orthorhombic CdZn4S2Se3 in #44, I-on-S substitution (next to 4 Zn), 1 out of 6
functional: SevenNet-l3i5 (machine-learned potential)
energy of substitution: 0.56 eV

orthorhombic Rh6Zn5B in #71
functional: r²SCAN
unit-cell edge length a: 4.154 Å
b-axis lattice constant: 5.969 Å
c-axis length: 12.31 Å
ρ: 10.39 g cm⁻³
average nearest-neighbour interatomic distance: 2.450 Å
min. internuclear distance: 2.345 Å

MgGa2Se2Te2 in P1
functional: HSE
calculated largest Eg near the Fermi energy: 2.420 eV
calculated HOMO-LUMO energy gap ΔEHL: 2.420 eV

Ca4PdN2 in Cmcm
functional: r²SCAN
enthalpy of formation: -0.82 eV per atom

cubic AuNiSb in #216
functional: MACE-MPA-0 (machine-learned potential)
enthalpy of formation: -0.10 eV per atom

(10-11) rhombohedral PtAg surface in #166, 4.8 Å thick layer
functional: HSE
remark: doubtful: it includes the strain energy of another functional's geometry
surface energy σ: 1.37 J m-2

(010) monoclinic ordered Si0.5Ge0.5 surface in #11, slab thickness 7.8 Å, H-passivated
functional: MS-B86bl
electron affinity χ: 3.13 eV

cubic Ba2ZrTiO6 in #225, Nb-on-Zr substitution, 1 out of 4
functional: r²SCAN
remark: doubtful
energy of substitution: 2.31 eV

triclinic MnAs2F12 in #2, isolated sheet, 2-layer stack
functional: r²SCAN+rVV10
magnetic moment per atom: 0.33 Bohr magnetons per atom

orthorhombic Zr2PtSi2 in #71, neutral Pt antisite on the Si site, 35 atoms/cell
functional: rMS-RPBEl
DOS within ~0.4 eV of EF: 0.531 states/eV per atom

tetragonal V4Co5Sb5 in #82, Mo-on-vanadium substitution, 1 out of 8
functional: r²SCAN
unit-cell edge length a: 9.045 Å
c-axis length: 5.759 Å
average nearest-neighbor distance at the 4-coordinate dopant site: 2.436 Å
atomic volume change ΔΩ/Ω0: 0.639 %

(10-11) rhombohedral Ti2Au2C surface in #166, 10.5 Å thick layer
functional: HISS
calculated Eg: 0.00 eV

Pb3SnSe4, slab cut parallel to the (110) plane, approximately 12 Å thick, {100} in cubic notation, with cadmium replacing the outermost tin
functional: HISS
calculated Eg: 1.15 eV

triclinic CuWO4
functional: HSE
remark: not the ground state
unit-cell edge length a: 4.795 Å
b-axis lattice constant: 4.874 Å
c-axis length: 5.946 Å
experiment: a = 4.709, b = 5.845, c = 4.884 Å (triclinic cuproscheelite, powder x-ray diffraction, on the paper's own axes)

MnAl6 in Cmcm
functional: PBEsol+DMFT
largest paramagnetic-state d-shell local moment at long times: 0.209 μB
max. instantaneous d moment: 1.889 μB

wolframite-type MgMoO4 in #13, Te-on-Mo substitution, with 12.5% tellurium
functional: HSE
calculated largest Eg near the Fermi energy: 4.127 eV
calculated HOMO-LUMO energy gap ΔEHL: 4.127 eV
experiment: MgMoO4 (C2/m): optical gap = 4.97 eV (the energy at which the edge's Urbach tails converge, from 100 to 500 K, by optical absorption, on a single crystal)

tetragonal SrCa6Mg2 in #123, Cd-on-Ca substitution (site 2 of 3), 1 out of 24
functional: MACE-MPA-0 (machine-learned potential)
energy of substitution: -0.36 eV

(0001) hexagonal VRu3 surface in #194, 8.4 Å thick layer
functional: LDA
DOS within ~0.2 eV of EF: 0.955 states/eV per atom

orthorhombic HgAuCu4Sb2S8 in #38
functional: GGA-PBEsol
atomic volume: 20.9 A^3/atom

famatinite (Cu3SbS4)
functional: GGA-PBEsol
DOS within ~0.4 eV of EF: 0.327 states/eV per atom

monoclinic Tl2PdHgCl6 in #12
functional: GGA-PBEsol
remark: doubtful
orientationally averaged effective hole mass (harmonic average): 1.320 mₑ

Sc2SbAsSTe5, sheet
functional: HSE
remark: doubtful
electron affinity χ: 4.52 eV

(11-20) rhombohedral BaAgZn2 surface in #160, 6.7 Å thick layer
functional: PET-OMAD-S (machine-learned potential)
surface energy σ: 0.62 J m-2

tetragonal TiNbMoGa in #99, Ge-on-Ga substitution, 1 out of 8
functional: OFR2
remark: doubtful: it includes the strain energy of another functional's geometry
energy of substitution: -0.09 eV